First-principles data

Compound  Space group  Case  experiment  Method  Remark  Result
Sr2Cu2AlGaN2  P21/m  2 + 2 superlattice  -  DFT-HSE06  -  density of states within about 0.4 eV of the Fermi energy 0.225 states/eV per atom
ordered YSi1.5Ge1.5  Amm2  1/1 SL  -  DFT-PBEsol  -  cell volume per atom 19.2 Å³ per atom
La2AuZnSi2  P-6m2  -  -  r2SCAN+D3(BJ)  -  density of states within about 0.4 eV of the Fermi energy 0.619 states/eV per atom
Ta3Ti3WIr5  Cmm2  1/1 SL  -  DFT (LDA)  doubtful: it includes the strain energy of another functional's geometry  formation enthalpy -0.61 eV per atom
HfTiCu3  P21/m  2/2 SL  -  DFT-r2SCAN  -  net magnetization 0.06 μB/atom
NaLiSc2S4  P3m1  3/3 SL  -  DFT-PBEsol  -  formation enthalpy -1.78 eV per atom
B2 ruthenium aluminide  Pm-3m  -  band gap = 0 eV (metallic, no gap)  DFT-HSE06  -  calculated band gap 0.00 eV
Ba4CuAuAs2  P4/mmm  1/1 SL  -  SevenNet-0 (machine-learned potential)  -  G_Hill 10.55 GPa; Hill Young's modulus EH 28.23 GPa; Poisson's ratio (Hill) 0.338; isotropic aggregate VP 2.649 km/s; transverse sound velocity vt of the polycrystalline aggregate 1.311 km/s; θD from elastic constants 137.3 K
HfZrNi2Si2Ge2  Pmm2  1/1 SL  -  MACE-MPA-0 (machine-learned potential)  -  cell volume per atom 15.6 Å³ per atom
LaScAg2Cd2P4  P3m1  1/1 SL  -  DFT-r2SCAN  -  hole conductivity effective mass (directional harmonic mean) 0.222 mₑ
Ir2Pb3  P-3m1  -  -  OFR2  -  density of states within about 0.4 eV of the Fermi energy 0.495 states/eV per atom
MoWCo8Pt2  Pmn21  2/2 SL  -  EAM (force field)  -  G_Hill 76.56 GPa; Hill Young's modulus EH 205.7 GPa; Poisson's ratio (Hill) 0.343; isotropic aggregate VP 5.052 km/s; transverse sound velocity vt of the polycrystalline aggregate 2.469 km/s; θD from elastic constants 355.1 K